Calculations on PdAuSn8 [C222, No. 21] with rSCAN (remark: doubtful) yield an average DOS within approximately ±0.2 eV of the Fermi level of 0.383 states/eV per atom. Calculations on ZrHf2C2N [P3m1] (on the lattice of TiHf2C2N) with LDA yield an average DOS within approximately ±0.2 eV of the Fermi level of 0.164 states/eV per atom. With PBEsol, we obtain for Fe3Pt5 [Pm, No. 6] (fixed Fe3Co5 cell) an average nearest-neighbour interatomic distance of 2.313 Å and an average first-shell bond length around the Pt site of 2.546 Å. Calculations on TiNiSi4 [R-3m, No. 166] with LDA yield an average volume per atom of 14.2 A^3/atom. Calculations on SnZrSi2O8 [I-4m2, No. 119] with mBJ yield an effective mass of electrons of 0.53 m0. With TPSS, we obtain for B2 NiSi (remark: doubtful: it includes the strain energy of another functional's geometry) an E − E(P213) of 108.7 meV per atom. With PBEsol, we obtain for SnGeSi2O8 [Immm, No. 71] an effective mass of electrons of 0.30 m0. Calculations on KLuS2 [R-3m, No. 166] (at 0.5 gigapascals) with LDA yield an effective mass of electrons of 0.46 m0. With PBE, we obtain for HfV5N6 [P-6m2, No. 187] (fixed HfNb5N6 cell) a calculated electronic band gap of 0.00 eV. With LAK, we obtain for TiNbRu4Al2 [P4/mmm, No. 123] (remark: doubtful: it includes the strain energy of another functional's geometry) an enthalpy of formation of -0.84 eV atom⁻¹. Calculations on half-Heusler HfPdSn with optB88-vdW yield an average volume per atom of 21.7 A^3/atom. When HfPdSn (F-43m) is measured, the volume is 20.83 Å³/atom (diffraction). With PBE, we obtain for CoPd2Sb [P-3m1, No. 164] a maximum site-projected spin moment of 1.560 Bohr magnetons. With PBEsol, we obtain for Ta2O5 [Pmmn, No. 59] a density ρ of 7.584 g/cm^3, an average nearest-neighbour interatomic distance of 1.934 Å, a lattice constant a of 3.845 Å, a lattice constant b of 13.02 Å, a lattice parameter c of 3.866 Å and a mean distance d_avg of the 5 nearest atoms from the Ta site of 1.949 Å. In the lab, Ta2O5 (phase not stated) shows a density of 8.2 g/cm³ (printed as specific gravity). With PBEsol, we obtain for Pt2AgZn [Pmmm, No. 47] (+2% biaxial strain parallel to (100)) an average volume per atom of 15.2 A^3/atom. Calculations on GaSe [P6_3/mmc, No. 194] (wurtzite input cell) with LDA yield an average DOS within approximately ±0.2 eV of the Fermi level of 0.331 states/eV per atom and an average Fermi velocity of 6.085 10⁵ m/s. With PBE, we obtain for CaAgAs [P-62m] (+0.8% biaxial strain in the (0001) plane) an average volume per atom of 22.1 A^3/atom. In the lab, unstrained CaAgAs (P-62m) shows a volume of 21.32 Å³/atom (diffraction).